Simulation summary

When BaAu2Sn2 [P21/m, no. 11] is calculated with r2SCAN meta-GGA, the lowest optical phonon at the zone centre (negative if imaginary) is 25.11 cm⁻¹.
When Hf2SnN MAX phase [P63/mmc, no. 194] is calculated with r2SCAN meta-GGA, the volume is 16.6 Å³/atom.
We ran DFT (PBEsol) on anatase-type zirconium dioxide [I41/amd, no. 141] (8 GPa) and found that its volume is 13.6 Å³/atom. Experiment gives ZrO2 (P21/c) at ambient pressure a volume of 11.73 Å³/atom (298 K, diffraction).
When RhAl3 [C2/c, no. 15] is calculated with PBEsol+DMFT, the largest lasting moment of a d shell in the paramagnet is 0.045 μB, the largest instantaneous moment of a d shell is 1.127 μB and the mass enhancement of the quasiparticles is 1.027.
We ran optB88-vdW on Ca2AgPtIn4 [Amm2, no. 38] and found that its density of states within about 0.4 eV of the Fermi level is 0.393 states/eV per atom.
When CsRb3I8 [Cm, no. 8] is calculated with DFT (PBEsol), the density is 3.852 g/cm³, the mean distance to the nearest neighbour is 3.265 Å, the lattice constant a is 20.90 Å, the lattice constant b is 6.823 Å, the lattice constant c is 9.539 Å and the β of the conventional cell is 117.1 °.
When RbK3In4Pb2Sn2 [I4mm, no. 107] is calculated with DFT-LDA (remark: doubtful: it includes the strain energy of another functional's geometry), the energy of mixing from Rb2In2PbSn and K2In2PbSn in the P4mm structure is 1.365 meV/atom.
We ran HSE06 hybrid DFT on NbPt [P2/m] and found that its density of states within about 0.2 eV of the Fermi level is 0.374 states/eV per atom.
When Ge3Sn [P-6m2, no. 187] is calculated with DFT (PBEsol), the energy of formation is 0.05 eV/atom.
We ran r2SCAN meta-GGA on Al2B4N3P3 [C222, no. 21] and found that its mean electron mass is 0.23 m_e.
We ran r²SCAN+SOC on BeZnSn2P2As2 [P1, no. 1] and found that its hole mass (harmonic mean over directions) is 0.177 m_e.
When YScO4 [Cm, no. 8] ((010)-plane biaxial strain: -1%) is calculated with MACE-MPA-0 (machine-learned potential), the volume is 12.0 Å³/atom.
When Sc2SSe2 [Immm, no. 71] is calculated with HSE12, the calculated band gap is 1.53 eV.
When Zn2SeTe [P-4m2, no. 115] is calculated with HSE06 hybrid DFT (remark: doubtful: it includes the strain energy of another functional's geometry), the energy of formation is -0.72 eV/atom.
When Be2CdSSe2 [Cmc21, no. 36] is calculated with DFT (PBEsol), the bulk modulus is 73 GPa.
We ran SevenNet-0 (machine-learned potential) on NbCo2Si2 [I4/mmm] and found that its volume is 13.0 Å³/atom.
When Hf4NiAl [I422, no. 97] is calculated with r2SCAN meta-GGA, the density of states within about 0.2 eV of the Fermi level is 1.064 states/eV per atom, the shear modulus (Hill average) is 25.25 GPa, the Young's modulus (Hill average) is 70.96 GPa, the elastic constant C11 is 172.9 GPa, the elastic constant C12 is 104.3 GPa and the elastic constant C13 is 107.8 GPa.
We ran r2SCAN meta-GGA on ThSi2-type yttrium disilicide ((001)-plane biaxial strain: +0.5%) and found that its volume is 19.2 Å³/atom. As measured, unstrained YSi2 (P6/mmm) has a volume of 17.71 Å³/atom (diffraction).
We ran MACE-MPA-0 (machine-learned potential) on ScO2 [P-1] (+1% uniaxial strain along [001]) and found that its lowest optical phonon at the zone centre (negative if imaginary) is 91.10 cm⁻¹.
When cadmium cyanamide [R-3m, no. 166] ((0001)-plane biaxial strain: +0.5%) is calculated with DFT (PBEsol), the volume is 13.1 Å³/atom. As measured, unstrained CdCN2 (R-3m) has a volume of 13.10 Å³/atom (diffraction).
When Cs2NaInCl4 [P2/m] is calculated with HSE06 hybrid DFT, the calculated smallest direct gap is 3.949 eV.
When MnCoNi10 [C2/m] is calculated with HSE06 hybrid DFT, the volume is 11.3 Å³/atom.
When S [Cmme] (at 1.5 GPa) is calculated with r²SCAN+D3(BJ) (remark: without LO-TO splitting), the top optical phonon is 755 cm-1. Experimentally, S (Fddd) at ambient pressure has a highest zone-centre phonon of 476.8 cm⁻¹ (vibrational spectroscopy below 20 K).
When Al3NP2 [P-4m2, no. 115] is calculated with PET-MAD-S 1.6 (machine-learned potential), the lowest optical phonon at the zone centre (negative if imaginary) is 107.4 cm⁻¹, the mean lattice thermal conductivity at 300 K is 40.64 W/(m K), the lattice thermal conductivity across the c axis at 300 K is 44.95 W/(m K), the lattice thermal conductivity along the c axis at 300 K is 32.03 W/(m K) and the mean lattice thermal conductivity at 300 K with a single isotope of each element is 40.65 W/(m K).